Q: What does GGA-PBEsol give for NiAg$_{2}$CuO$_{4}$ in P2/m (under biaxial strain of -0.5% in the (001) plane) (remark: doubtful)?
A: The V/N is 11.3 Å^3/atom.

Task: estimate the MACE-MPA-0 (machine-learned potential) result for AuCu$_{2}$Al in P4/mmm (in the unit cell of PdCu$_{2}$Al).
Answer: Voigt–Reuss–Hill shear modulus 44.24 GPa, Young's modulus E in the Hill approximation 122.8 GPa, elastic stiffness coefficient c$_{11}$ 210.3 GPa, elastic stiffness coefficient c$_{12}$ 195.2 GPa, elastic stiffness coefficient c$_{13}$ 147.9 GPa and elastic stiffness coefficient c$_{33}$ 244.4 GPa

Task: estimate the HSE06 hybrid DFT result for CrPt$_{4}$CoP in P4/mmm.
Answer: electronic density of states near the Fermi level (within about 0.2 eV) 0.333 states/eV per atom, spin polarization ratio near the Fermi energy 30.88 % and highest spin moment of any atom 3.264 Bohr magnetons

Task: estimate the HSE06 hybrid DFT result for brownmillerite Sr$_{2}$In$_{2}$O$_{5}$.
Answer: theoretical E$_{g}$^dir 2.299 eV

Task: estimate the N12 result for chalcopyrite ZnSiP2 in I-42d (-1.6% biaxial strain in the (110) plane).
Answer: average electron effective mass 0.36 m_0
As measured, unstrained ZnSiP2 (I-42d) has an electron mass of 0.11 m_e.

Q: What does r2SCAN meta-GGA give for AuMg$_{5}$Ga$_{4}$ in R$\bar{3}$m?
A: The V/N is 19.1 Å^3/atom.

Q: What does mBJ give for PbGeTeO$_{6}$ in P$\bar{6}$c2?
A: The hole conductivity effective mass (directional harmonic mean) is 0.767 m_0.

Task: estimate the GGA-PBEsol result for KGaGeO$_{4}$ in C2.
Answer: average electron effective mass 0.47 m_0

Task: estimate the DFT-LDA result for ScInS$_{2}$ in R$\bar{3}$m.
Answer: V/N 20.7 Å^3/atom

Task: estimate the CAM-B3LYP result for TeAsI in P2$_{1}$/m (under biaxial strain of +2.4% in the (100) plane).
Answer: theoretical E$_{g}$ 3.44 eV

Task: estimate the GGA-PBEsol result for Ag$_{2}$Te$_{3}$ in Fdd2.
Answer: Debye temperature derived from elastic moduli 126.5 K

Task: estimate the GGA-PBEsol result for tetrataenite (NiFe) (ε_[100] = +1.5%, uniaxial) (remark: not the ground state).
Answer: V/N 10.7 Å^3/atom
In experiments on unstrained NiFe (P4/mmm), the volume is 11.49 Å³/atom (diffraction).